1. SnO2 (Fd-3m), at 1.5 GPa: revPBE (remark: doubtful) harmonic average of the effective mass of holes over crystal directions 2.808 m₀
2. HfTaMo2 (P4/mmm): PET-OMAD-S (machine-learned potential) GH 38.19 GPa, VRH-averaged elastic modulus E 106.6 GPa, elastic tensor component C11 246.2 GPa, elastic tensor component C12 141.1 GPa, elastic tensor component C13 134.6 GPa, elastic tensor component C33 231.3 GPa
3. rocksalt titanium mononitride (Fm-3m): WC elastic tensor component C44 170.5 GPa [experiment: C44 = 163 GPa (cubic)]
4. BaNCTeCl (P2_1/m), (100) plane strained biaxially by +1.2%: DFT-PBE mean atomic volume 28.9 Å³ per atom
5. FePtSb (P-62m), at 6 GPa: DFT-PBE D(E) averaged from about 0.2 eV below to about 0.2 eV above EF 1.093 states/eV per atom, spin polarization around the Fermi energy -53.26 %, largest atomic spin magnetic moment 2.431 Bohr magnetons
6. NaCl-type tin antimonide, +0.5% uniaxial deformation along [001]: DFT-PBEsol mean atomic volume 28.3 Å³ per atom [experiment: unstrained SnSb (Fm-3m): volume = 28.79 Å³/atom (diffraction)]
7. PbSnSSe (Pmm2), -4.5% uniaxial deformation along [001]: DFT (LDA) mean atomic volume 25.0 Å³ per atom
8. ScBCO, nanosheet: DFT-PBEsol (remark: without LO-TO splitting) highest Γ-point phonon frequency 728 cm-1
9. AuCu3Sn4 (P2/m): DFT-PBEsol cell parameter a 5.136 Å, lattice parameter b 4.195 Å, unit-cell parameter c 7.200 Å, ρ_calc 9.231 g/cm3, mean nearest-neighbor separation 2.616 Å, conventional unit-cell parameter β 90.24 °
10. Mn3Ta2O8 (C2/c): DFT-r2SCAN largest atomic spin magnetic moment 4.480 Bohr magnetons
11. ordered Hf0.25Zr0.75O2 (Pm-3m): SevenNet-l3i5 (machine-learned potential) mean atomic volume 11.3 Å³ per atom
12. TaNbAsSb (Imm2): PET-OMAD-S (machine-learned potential) bulk modulus K 155 GPa
13. ordered Al0.5In0.5 (P4/mmm): WC D(E) averaged from about 0.4 eV below to about 0.4 eV above EF 0.434 states/eV per atom
14. rutile titania: DFT-PBEsol GH 110.2 GPa, VRH-averaged elastic modulus E 284.5 GPa, elastic tensor component C11 275.2 GPa, elastic tensor component C12 197.8 GPa, elastic tensor component C13 160.9 GPa [experiment: shear modulus = 108.1 GPa (rutile, isotropic polycrystalline average), Young's modulus = 285.1 GPa (Hill average of measured elastic constants), C11 = 273 GPa (rutile, single crystal, 293 K), C12 = 177.96 GPa (rutile, single crystal, 298 K), C13 = 149 GPa (rutile, single crystal, 293 K)]
15. Sc2YAlO6 (P-6m2): DFT-PBEsol (remark: doubtful) harmonic average of the effective mass of holes over crystal directions 2.732 m₀
16. MgCdZn2O4 (P3m1), (11-20) plane strained biaxially by +2.25%: DFT-PBEsol calculated bandgap energy 0.34 eV
17. alpha-tungsten carbide: PBE+rVV10L mean atomic volume 10.5 Å³ per atom [experiment: volume = 10.38 Å³/atom (diffraction)]
18. ZrNbC2 (R-3m): MACE-MPA-0 (machine-learned potential) mean atomic volume 12.2 Å³ per atom
19. AlSb (Pm-3m): DFT-PBEsol mean atomic volume 21.7 Å³ per atom [experiment: AlSb (F-43m): volume = 28.86 Å³/atom (diffraction)]
20. InGaC3N6 (R3c): DFT-r2SCAN conduction-band effective mass 0.89 m₀
21. hexagonal rubidium arsenide, (0001) plane strained biaxially by -2%: DFT-PBE cell parameter a 6.050 Å, unit-cell parameter c 10.97 Å, ρ_calc 3.164 g/cm3, mean nearest-neighbor separation 3.555 Å, minimum first-shell distance around Rb 3.493 Å, largest Rb–ligand distance in the first coordination shell 3.961 Å [experiment: unstrained Rb3As (Na3As type, P63/mmc): a = 6.05 Å]
22. TiSi2O6 (C2), +2% axial strain along [010] at fixed cross-section: DFT-PBEsol (remark: doubtful) conduction-band effective mass 4.84 m₀
23. anatase-type zirconium dioxide: GW (G₀W₀@PBE) calculated lowest direct band-gap energy E_dir 5.916 eV [experiment: ZrO2 (monoclinic, P21/c): smallest direct gap = 5.3 eV (electron energy loss spectroscopy)]
24. NbW2Mo (P2/m): DFT-PBE mean atomic volume 16.5 Å³ per atom